1. Fe4CoPd3 (P4/mmm): hybrid DFT (HSE06) (remark: doubtful: it relaxed to a cell whose proportions differ from the given one's by over 8%) volume 13.8 Å³/atom
2. gamma titanium monoaluminide: LAK volume 16.4 Å³/atom
3. Au₂HgGeS₃Se (No. 8): AM05 formation energy -0.07 eV/atom
4. HfTa₃V₄ (No. 123): BLYP (remark: doubtful: it includes the strain energy of another functional's geometry) formation energy 0.08 eV/atom
5. Ba₃FeTa₂O₉ (No. 164), biaxial ε_∥ = -1.5%, (0001) plane: hybrid DFT (HSE06) largest spin moment on one atom 3.701 μB
6. In₂ZnSiO₄ (No. 12), biaxial ε_∥ = +1.5%, (001) plane: DFT (PBEsol) density of states within about 0.2 eV of the Fermi level 0.035 states/eV per atom, energy relative to the unstrained cell 5.194 meV/atom, mean in-plane stress, positive in tension 4.714 GPa
7. Sr₃Ni₂O₅ (No. 71): DFT (PBEsol) volume 13.4 Å³/atom
8. EuAuZn₂Ge (No. 107): DFT (PBEsol) (remark: doubtful) density of states within about 0.2 eV of the Fermi level 1.282 states/eV per atom
9. Ti₂TaCu₆ (No. 191): PET-MAD-S 1.6 (machine-learned potential) elastic constant C44 23.48 GPa, Poisson's ratio (Hill average) 0.347, longitudinal speed of sound in a polycrystal 4.676 km/s, transverse speed of sound in a polycrystal 2.262 km/s, elastic Debye temperature 319.6 K
10. thiourea (thiocarbamide) (No. 62): HSE06+D3 lattice constant a 7.442 Å, lattice constant b 8.490 Å, density 1.461 g/cm³, mean distance to the nearest neighbour 1.139 Å, shortest distance from S to its first shell of neighbours 1.703 Å, longest distance from S to its first shell of neighbours 1.703 Å [lab value: a = 7.657, b = 8.588, c = 5.485 Å (diffraction, on the paper's own axes)]
11. TiCu₂ (No. 63), uniaxial strain ∥ [001]: +1.5%, transverse dimensions constant: DFT (r2SCAN) density of states within about 0.2 eV of the Fermi level 0.533 states/eV per atom, energy relative to the unstrained cell 2.449 meV/atom, uniaxial stress, positive in tension 3.736 GPa
12. SrBi₂O₆ (No. 162): hybrid DFT (HSE06) lattice constant a 5.551 Å, lattice constant c 5.395 Å, density 6.939 g/cm³, mean distance to the nearest neighbour 2.152 Å, shortest distance from Sr to its first shell of neighbours 2.575 Å, longest distance from Sr to its first shell of neighbours 2.575 Å [lab value: a = 5.541, c = 5.34 Å (diffraction)]
13. C₁₁H₇N (No. 4), biaxial ε_∥ = +2.25%, (001) plane: r²SCAN+D3(BJ) electron effective mass 3.32 m_e
14. Li2ZnBr2I2 (P1), +2% uniaxial strain along [010], other dimensions held: hybrid DFT (HSE06) computed band gap 4.54 eV
15. RuSe₄ (No. 12): TASK density of states within about 0.2 eV of the Fermi level 0.241 states/eV per atom
16. InN (P42/mnm): r²SCAN+rVV10 (remark: doubtful: the gap is so narrow that the bands may be crossed or inverted) computed smallest direct gap 0.131 eV [lab value: InN (P63mc): band gap = 0.7 eV (300 K, direct)]
17. MgCd₃Zn₂O₆ (No. 8): hybrid DFT (HSE06) density 5.798 g/cm³, mean distance to the nearest neighbour 2.029 Å, lattice constant a 18.18 Å, lattice constant b 3.411 Å, lattice constant c 5.435 Å, β of the conventional cell 90.16 °
18. C₂₆H₁₀F₄S₄ (No. 14), at 0.5 gigapascals: HSE06+D3(BJ) computed smallest direct gap 2.804 eV, hole mass (harmonic mean over directions) 4.774 m_e
19. In3Te2 (R-3m): PET-MAD-S 1.6 (machine-learned potential) (remark: without LO-TO splitting) highest zone-center phonon 101 cm-1
20. TiRh3 (Pm-3m): DFT (PBEsol) density of states within about 0.2 eV of the Fermi level 0.920 states/eV per atom, mean Fermi velocity 4.056 10⁵ m/s
21. TaMo3Se6Te2 (P3m1): HSE06+D3(BJ) computed band gap 0.00 eV
22. NaMg5 (P6/mmm), on the lattice of SrMg5: SevenNet-l3i5 (machine-learned potential) elastic constant C44 13.22 GPa, Poisson's ratio (Hill average) 0.274, longitudinal speed of sound in a polycrystal 5.213 km/s, transverse speed of sound in a polycrystal 2.911 km/s, elastic Debye temperature 317.8 K
23. VNb₂Pt₂S₁₀ (No. 164): rev-vdW-DF2 density of states within about 0.4 eV of the Fermi level 0.416 states/eV per atom, spin polarisation near the Fermi level 25.59 %, largest spin moment on one atom 1.091 μB
24. RuCo₆Ni₂ (No. 71): DFT (PBEsol) (remark: doubtful: two programs disagree under PBEsol) density of states within about 0.2 eV of the Fermi level 1.322 states/eV per atom, spin polarisation near the Fermi level -39.32 %, largest spin moment on one atom 1.628 μB
25. double perovskite Sr₂MgReO₆: DFT (PBEsol) magnetic moment 0.09 μB/atom
26. Co₂Pt₃Ni₂ (No. 160): DFT (PBEsol) volume 12.8 Å³/atom
27. In8As3Sb5 (C222): hybrid DFT (HSE06) (remark: doubtful: it includes the strain energy of another functional's geometry) formation energy 0.01 eV/atom
28. CaIn₂BaCl₆ (No. 146), keeping the CaIn₂PbCl₆ lattice: r²SCAN0 computed band gap 5.30 eV
29. Sc₃InGaN₅ (No. 44): DFT (r2SCAN) hole mass (harmonic mean over directions) 0.512 m_e
30. Cr₂GaN (No. 160): DFT (r2SCAN) formation energy -0.35 eV/atom
31. Sc₃Al₂Ga₂N₇ (No. 160): DFT (PBEsol) volume 9.9 Å³/atom
32. hafnium(IV) selenide (No. 62): r²SCAN+D3(BJ) formation energy -1.30 eV/atom